ilmenite-type CdTiO$_3$ / GGA-PBE / min. optical phonon freq. at Γ (imag. as negative) 104.8 cm^-1
monoclinic ordered Cd$_{0.25}$Zn$_{0.75}$O (space group No. 8), uniaxially strained by +2% along [100], zero transverse strain / GGA-PBEsol / computed E$_g$ 0.21 eV; vs experimental value: Cd0.25Zn0.75O (alloy, P63mc): band gap = 2.46 eV (film, near-band-edge luminescence)
orthorhombic V$_3$Mn$_3$Sn$_2$ (space group No. 38), biaxial ε$_∥$ = -1.6%, (001) plane / LDA (remark: doubtful) / density of states within about 0.2 eV of the Fermi energy 0.937 states/eV per atom / spin polarisation near the Fermi level 20.72 % / highest spin magnetic moment among all atomic sites 1.696 Bohr magnetons
InGaZnO4 (space group R3m), +3% uniaxial strain along [0001] / GGA-PBE / hole effective mass m$_h$* harmonically averaged over directions 1.064 m₀
monoclinic Au$_{10}$InBi (space group No. 5), biaxial ε$_∥$ = -0.5%, (100) plane / GGA-PBEsol / average volume per atom 18.3 Å³/atom
hexagonal Hf$_3$Co$_3$GeSi$_2$ (space group No. 174) / SevenNet-l3i5 (machine-learned potential) (remark: without LO-TO splitting) / ω$_{max}$(Γ) 361 cm^-1
trigonal PbSiGe$_2$ (space group No. 156) / PET-OMat-S (machine-learned potential) (remark: without LO-TO splitting) / ω$_{max}$(Γ) 342 cm^-1
rhombohedral NiPtF$_6$ (space group No. 148) / revPBE / computed E$_g$ 1.11 eV
trigonal Al$_2$AsBi (space group No. 156) / r²SCAN / min. optical phonon freq. at Γ (imag. as negative) 45.98 cm^-1
AlInO3 (space group R3c) / HSE06@PBE / computed minimum direct energy gap 3.800 eV
Mg2AsCl (space group P3m1), +2.4% biaxial strain in the (0001) plane / GW (G0W0@LDA) / computed minimum direct energy gap 2.090 eV
Rb4SnS4 (space group P-43m), on the lattice of Cs4SnS4 / r²SCAN / computed minimum direct energy gap 2.352 eV